| formula | symmetry | system | functional | remark | result | measured |
|---|---|---|---|---|---|---|
| Zr2Nb2CN3 | P4mm | - | BLYP | - | density of states within about 0.2 eV of the Fermi level 0.360 states/eV per atom | - |
| TiSeHI | R3m | - | r2SCAN+D3(BJ) | - | volume 18 Å³/atom | - |
| GaZn$_{2}$Sc$_{3}$ | P4/mmm | - | PBEsol | - | volume 18 Å³/atom | - |
| SnBeGe$_{2}$P$_{4}$ | I-4 | - | PBEsol | - | formation energy 0.0 eV/atom | - |
| PtCu$_{3}$Mo$_{4}$ | Cmm2 | - | LDA | doubtful: it includes the strain energy of another functional's geometry | formation energy 0.1 eV/atom | - |
| Al$_{4}$PdSi | I4$_{1}$/amd | - | PBEsol | - | volume 17 Å³/atom | - |
| HfMoC2 | P63/mmc | - | r2SCAN+SOC | - | density of states within about 0.2 eV of the Fermi level 0.031 states/eV per atom | - |
| OsSi$_{4}$P$_{4}$ | P1 | - | PBEsol | without LO-TO splitting | highest zone-center phonon 520 cm-1 | - |
| Na2SrBiF | P4/mmm | - | LDA | - | bulk modulus 39 GPa | - |
| ZrAg$_{3}$NaSe$_{4}$ | P-43m | - | HSE06 | - | theoretical smallest direct gap 2.695 eV | - |
| RuAu | P-3m1 | - | HSE06 | without LO-TO splitting | highest zone-center phonon 316 cm-1 | - |
| Ba2SnO4 | Pbam | - | r2SCAN-L | - | volume 17 Å³/atom | Ba2SnO4 (I4/mmm): volume 16.17 Å³/atom (diffraction) |
| Mn3HgTe4 | Pm | - | TM | not the ground state | magnetic moment 1.9 μB/atom | - |
| Ga$_{2}$In$_{4}$As$_{3}$Sb$_{3}$ | P3m1 | - | r2SCAN | - | lowest optical phonon at the zone centre (negative if imaginary) 25.82 cm⁻¹ | - |
| Ag$_{3}$TeSe$_{3}$Br | R3m | - | PBEsol | - | formation energy -0.1 eV/atom | - |
| CuPt$_{2}$Sc | I4/mmm | - | PBEsol | without LO-TO splitting | highest zone-center phonon 250 cm-1 | - |
| GeSb$_{2}$Se$_{2}$Te$_{2}$ | R-3m | - | LDA | - | lowest optical phonon at the zone centre (negative if imaginary) 30.44 cm⁻¹ | - |
| Pb4SSe2Te | R3m | - | HSE06 | - | volume 30 Å³/atom | - |
| ordered Mg$_{0.25}$Cd$_{0.5}$Zn$_{0.25}$Se | R3m | - | HSE03 | - | elastic Debye temperature 217.4 K | - |
| Bi$_{3}$SbO$_{2}$Se$_{4}$ | Cm | - | r2SCAN | - | formation energy -0.7 eV/atom | - |
| Sr2AuP | R-3m | - | HSE06 | - | electron effective mass 0.28 m_e | - |
| YSi2 | P6/mmm | -0.8% uniaxial strain along [0001] | SOGGA | - | volume 18 Å³/atom | unstrained YSi2 (P6/mmm): volume 17.53 Å³/atom (diffraction) |
| SnPbGe3Si3 | Pm | -0.8% biaxial strain in the (001) plane | r2SCAN | - | volume 25 Å³/atom | - |
| ScSbO$_{4}$ | I4$_{1}$/a | - | r2SCAN | - | theoretical smallest direct gap 3.324 eV | - |
| kesterite SnZnAg$_{2}$S$_{4}$ | - | at 2 GPa | TASK | - | theoretical smallest direct gap 1.693 eV | - |
| NiFeHfSi$_{2}$ | I-4m2 | ε_[001] = -1.6%, uniaxial | PBEsol | - | lowest optical phonon at the zone centre (negative if imaginary) 137.2 cm⁻¹ | - |
| IrBaSiO$_{6}$ | P312 | ε_[11-20] = -1%, uniaxial | SevenNet-l3i5 (machine-learned potential) | - | volume 14 Å³/atom | - |
| B3PAsSb | P3m1 | - | N12 | - | bulk modulus 133 GPa | - |
| BaYCuS3 | Cmcm | - | r2SCAN | without LO-TO splitting | highest zone-center phonon 318 cm-1 | - |
| CuTi$_{4}$ | I4/m | - | r2SCAN | - | density of states within about 0.2 eV of the Fermi level 1.446 states/eV per atom | - |
| InYAg$_{2}$I$_{6}$ | R3 | - | r2SCAN+rVV10+SOC | - | volume 37 Å³/atom | - |
| Cu$_{2}$PdFe | P4mm | - | LDA | - | magnetic moment 0.7 μB/atom | - |